Calculations on Ir2GaAl [P4/mmm] with revTPSS yield a density of electronic states g(E) within roughly 0.2 eV on either side of the Fermi level of 0.364 states/eV per atom and a mean Fermi velocity ⟨v_F⟩ of 3.594 10⁵ m/s.
Calculations on Mg2In3GaO8 [R-3m] with PET-OMAD-S (machine-learned potential) (remark: without LO-TO splitting) yield a highest phonon wavenumber at q = 0 (without LO–TO splitting) of 604 cm⁻¹.
With DFT (PBEsol), we obtain for cubic Al1 Cu1 Ga1 [F4̄3m] a density of electronic states g(E) within roughly 0.2 eV on either side of the Fermi level of 0.277 states/eV per atom, a mean Fermi velocity ⟨v_F⟩ of 11.79 10⁵ m/s, a G_VRH of 47.53 GPa, an isotropic Young's modulus in the Voigt–Reuss–Hill (VRH) scheme of 123.2 GPa, an elastic stiffness coefficient c11 of 146.7 GPa and an elastic stiffness coefficient c12 of 77.27 GPa.
With GFN1-xTB (tight binding), we obtain for monoclinic Ga₂O₃ ((100) plane strained biaxially by +1.2%) a cell volume per atom of 11.3 Å³ per atom. When unstrained Ga2O3 (C2/m) is measured, the volume is 10.44 Å³/atom (273 K, diffraction).